Simulation summary

Calculations on tetragonal Cd1 Hg1 Se2 [No. 115] with MS2 yield a computed band-gap energy of 0.0 eV.

Calculations on trigonal Mg3 O2 S1 [No. 164] with SevenNet-0 (machine-learned potential) (remark: without LO-TO splitting) yield a highest phonon wavenumber at q = 0 (without LO–TO splitting) of 487 1/cm.

With DFT-PBEsol, we obtain for antifluorite Mg2Pb (uniaxial strain ε = -1.5% along [001]) (remark: without LO-TO splitting) a highest phonon wavenumber at q = 0 (without LO–TO splitting) of 213 1/cm.

With DFT-PBEsol, we obtain for In3Ga3As4Sb2 [P3m1] an enthalpy of formation of -0.2 eV atom⁻¹.

Calculations on tetragonal Nb1 O4 Y1 [No. 115] (external pressure of 16 GPa) with DFT-PBE (remark: doubtful) yield a conduction-band effective mass of 0.61 m₀.

Calculations on trigonal C1 Ge7 [No. 156] with PET-OMAD-S (machine-learned potential) yield an elastic stiffness coefficient c44 of 39.63 GPa.

With PBE+D3, we obtain for zinc-blende AlP [F-43m] (+2.25% shear strain between [110] and [001]) (remark: doubtful: it includes the strain energy of another functional's geometry) a strain energy per atom of 2.056 meV per atom.

Calculations on beta-MoGe2 with PET-OMAD-S (machine-learned potential) (remark: without LO-TO splitting) yield a highest phonon wavenumber at q = 0 (without LO–TO splitting) of 250 1/cm.

With DFT-PBE, we obtain for rhombohedral Pd5 Si1 Sn1 [No. 160] (external pressure of 4 GPa) a DOS near EF (about ±0.2 eV) of 0.343 states/eV per atom.

When Ti (Im-3m) is measured, the volume is 17.68 Å³/atom (298 K, diffraction). With MACE-MPA-0 (machine-learned potential), we obtain for Ti [Im-3m] a volume per atom of 17 Å3/atom.

In the lab, Ge1 O2 (rutile, P42/mnm) shows a band gap of 4.68 eV. Calculations on hexagonal Ge1 O2 [No. 194] with DFT-PBEsol yield a computed band-gap energy of 2.9 eV.

With rev-vdW-DF2, we obtain for monoclinic Pt2 Sn1 Ta1 Te8 [No. 10] a DOS near EF (about ±0.4 eV) of 0.574 states/eV per atom.

As measured, ZnO (Fm-3m) has a bulk modulus of 202.5 GPa (powder, 300 K, high-pressure X-ray diffraction). With SevenNet-l3i5 (machine-learned potential), we obtain for B1 ZnO a bulk modulus K of 172 GPa.

Experiment gives In0.5Ga0.5N (alloy, wurtzite, P63mc) a band gap of 1.75 eV (film, 295 K, optical absorption). Calculations on InGaN2 [P3m1] with DFT-HSE06 yield a computed band-gap energy of 1.3 eV.

With LAK, we obtain for tetragonal Bi1 Hf1 K1 O6 Sr1 [No. 131] (remark: doubtful: it includes the strain energy of another functional's geometry) an enthalpy of formation of -2.5 eV atom⁻¹.

Calculations on tetragonal Cu2 Ni1 [No. 139] with rev-vdW-DF2 (remark: without LO-TO splitting) yield a highest phonon wavenumber at q = 0 (without LO–TO splitting) of 253 1/cm.

With PBE+U, we obtain for triclinic Co2 Gd3 Sn7 [No. 2] a total magnetic moment per atom of 0.0 μ_B/atom.

Calculations on SiGe [I-4m2] with r2SCAN+rVV10 yield a DOS near EF (about ±0.2 eV) of 0.347 states/eV per atom and a mean magnitude of the group velocity on the Fermi surface of 13.68 10⁵ m/s.

Calculations on BaHg2As2 [I4/mmm] (+2.4% uniaxial strain along [110]) with DFT-PBEsol yield a volume per atom of 26 Å3/atom.

With DFT-PBEsol, we obtain for orthorhombic Ge1 O6 Si2 [No. 21] a cell parameter a of 5.143 Å, a cell parameter along the b axis of 9.047 Å, a length of lattice vector c of 5.670 Å, a mass density of 2.830 g/cm3, a mean distance to the closest neighbouring atom of 1.630 Å and a minimum distance from Si to its nearest neighbors of 1.615 Å.

With DFT-PBE, we obtain for TiMoPt3Co3 [P-4m2] (on the lattice of TiMoRu3Co3) a total magnetic moment per atom of 0.1 μ_B/atom.

Calculations on CoNi2RhAl4 [Imma] with PET-OMat-S (machine-learned potential) yield an enthalpy of formation of -0.7 eV atom⁻¹.

Calculations on orthorhombic Se8 Ti1 Zr3 [No. 25] with SCAN yield a conduction-band effective mass of 0.16 m₀.

With PET-MAD-S 1.6 (machine-learned potential), we obtain for monoclinic Ga3 N1 P2 [No. 9] (uniaxial strain ε = +1% along [100]) a strain energy per atom of 0.966 meV per atom and a stress along the uniaxial loading direction (positive for tension) of 1.768 GPa.

Experimentally, Pt1 Si1 (Pnma) at ambient pressure has a volume of 14.79 Å³/atom (diffraction). Calculations on cubic Pt1 Si1 [No. 216] (external pressure of 12 GPa) with PET-MAD-S 1.6 (machine-learned potential) yield a volume per atom of 18 Å3/atom.

With DFT-PBEsol, we obtain for monoclinic La1 Mg2 O6 Ta1 [No. 12] a Mg-site bond length averaged over the 5 nearest neighbours of 2.028 Å.

Calculations on δ′-NbN [No. 194] with rSCAN yield a DOS near EF (about ±0.2 eV) of 0.285 states/eV per atom.

With rev-vdW-DF2, we obtain for cubic Mg4 S1 Se3 [No. 221] a computed band-gap energy of 2.0 eV.

With PET-OMat-S (machine-learned potential), we obtain for HfNb2CN2 [P3m1] a G_Hill of 131.2 GPa, an isotropic Young's modulus in the Voigt–Reuss–Hill (VRH) scheme of 338.0 GPa, an elastic stiffness coefficient c11 of 438.5 GPa, an elastic stiffness coefficient c12 of 150.1 GPa, an elastic stiffness coefficient c13 of 212.1 GPa and an elastic stiffness coefficient c33 of 367.5 GPa.

With DFT-PBE, we obtain for a two-dimensional (2D) nanosheet of As1 Sb1 Se1 Te2 a CBM depth below vacuum of 4.3 eV.

Calculations on rhombohedral Bi1 Li2 Nb1 O6 [No. 146] (+3.6% equibiaxial strain in (0001), other strain components zero) with DFT-PBEsol yield a mean distance to the closest neighbouring atom of 1.992 Å, a minimum distance from Nb to its nearest neighbors of 1.853 Å and a longest Nb–X distance (X = first-shell neighbor) of 1.888 Å.

Calculations on HfTaC2 [P4/mmm] (at 5 GPa) with DFT-PBE yield a computed band-gap energy of 0.0 eV.